DFT results

GGA-PBEsol run on NaCl-type CaTe finished: lattice constant a = 6.300 Å, density = 4.455 g/cm³, mean distance to the nearest neighbour = 3.150 Å, shortest distance from Ca to its first shell of neighbours = 3.150 Å, longest distance from Ca to its first shell of neighbours = 3.150 Å; vs experiment: a = 6.34 Å (rock-salt, 298 K), density 4.33 g/cm³ (B1)
r2SCAN+D3(BJ) run on PbSnBr6 in #149 finished: mean electron mass = 0.79 m_e
PET-OMat-S (machine-learned potential) run on NbAs in #109, -3% biaxial strain parallel to (100) finished: volume = 17 Å³/atom; vs experiment: unstrained NbAs (I41md): volume 17.39 Å³/atom (diffraction)
WC run on ZrMoN2 in #166, +1.5% biaxial strain in (0001), no Poisson relaxation finished: calculated band gap = 0.0 eV
MEAM (force field) run on MnCoNi6 in P4/mmm, -3% uniaxial strain along [001] finished: volume = 11 Å³/atom
PBE+D3(BJ) run on Mo3ReS5Se3 in #156, +1.6% biaxial strain parallel to (0001) finished: lattice constant a = 3.262 Å, lattice constant c = 24.29 Å, density = 6.462 g/cm³, mean distance to the nearest neighbour = 2.448 Å, shortest distance from Re to its first shell of neighbours = 2.389 Å, longest distance from Re to its first shell of neighbours = 2.390 Å
GGA-PBE run on Sn3S4Se2, two-dimensional structure finished: calculated smallest direct gap = 1.027 eV
r2SCAN meta-GGA run on cinnabar HgTe, +1.5% biaxial strain parallel to (0001) finished: volume = 34 Å³/atom; vs experiment: unstrained HgTe (F-43m): volume 34.01 Å³/atom (diffraction)
MACE-MPA-0+D3(BJ) (machine-learned potential) run on MgZn5O6 in #156 finished: volume = 12 Å³/atom
B3LYP run on In2AlAs3 in #156, constrained to the In2AlSb3 lattice (remark: doubtful: the k-mesh, or the interpolation on it, may be too coarse) finished: calculated band gap = 0.7 eV
MACE-MPA-0 (machine-learned potential) run on La5Sb3 in #193 finished: volume = 33 Å³/atom
MACE-MPA-0 (machine-learned potential) run on HfVO4 in #7 finished: lowest optical phonon at the zone centre (negative if imaginary) = 51.44 cm⁻¹
GGA-PBEsol run on ZrTe in #225 finished: density of states within about 0.2 eV of the Fermi level = 0.976 states/eV per atom, energy relative to the Pnma structure = 394.0 meV/atom
r2SCAN meta-GGA run on α-Ti in P63/mmc, +0.5% biaxial strain in the (0001) plane finished: lowest optical phonon at the zone centre (negative if imaginary) = 149.1 cm⁻¹
r2SCAN+D3(BJ) run on BeZnSeTe in P3m1 (remark: doubtful: it includes the strain energy of another functional's geometry) finished: energy of formation = -0.6 eV/atom
GGA-PBEsol run on PbHfO2S in #123, at a pressure of 3 GPa finished: volume = 17 Å³/atom